Simulation summary

At the DFT-r2SCAN level, CdZnSeS (R3m) shows a volume per atom of 24.0 Å³/atom.

According to r2SCAN+rVV10, MnTi<sub>2</sub>S<sub>6</sub> (C2/m, no. 12) has a volume per atom of 19.4 Å³/atom.

According to DFT-r2SCAN, YAlN<sub>2</sub> (Pna2<sub>1</sub>, no. 33) has a volume per atom of 13.7 Å³/atom.

According to DFT-r2SCAN, RhNbO<sub>4</sub> (C2/m, no. 12) has a volume per atom of 13.0 Å³/atom.

According to DFT-r2SCAN, delafossite CuGaO<sub>2</sub> (R-3m, no. 166) has a volume per atom of 10.9 Å³/atom. When it is measured, the volume is 11.32 Å³/atom (diffraction).

At the DFT-r2SCAN level, Nd<sub>3</sub>Ga<sub>3</sub>Al<sub>2</sub>SnO<sub>14</sub> (P321, no. 150) shows a volume per atom of 12.8 Å³/atom.

At the r2SCAN+U level, V2(SO4)3 (P21/c) shows a volume per atom of 12.3 Å³/atom.

At the r2SCAN+rVV10 level, CaPdIn (Pnma) shows a volume per atom of 22.3 Å³/atom.

According to r2SCAN+rVV10, BaSrZn (P4/nmm, no. 129) has a volume per atom of 39.4 Å³/atom.

At the DFT-r2SCAN level, CdSbO<sub>3</sub> (R3, no. 146) shows a volume per atom of 13.5 Å³/atom.

According to DFT-r2SCAN, ScIr3B2 (P-62m) has a volume per atom of 12.8 Å³/atom.

According to r2SCAN+rVV10, GeAsTe<sub>3</sub> (P2<sub>1</sub>/m, no. 11) has a volume per atom of 28.6 Å³/atom.

At the DFT-r2SCAN level, LiSc5In3 (P63/mcm) shows a volume per atom of 22.6 Å³/atom.

At the DFT-r2SCAN level, Sc<sub>2</sub>PdGe (P2<sub>1</sub>/m, no. 11) shows a volume per atom of 19.1 Å³/atom.

At the DFT-r2SCAN level, Pa5Hf (C2/m) shows a volume per atom of 24.1 Å³/atom.

According to DFT-r2SCAN, Pr<sub>3</sub>GaGe<sub>3</sub> (Imm2, no. 44) has a volume per atom of 24.5 Å³/atom.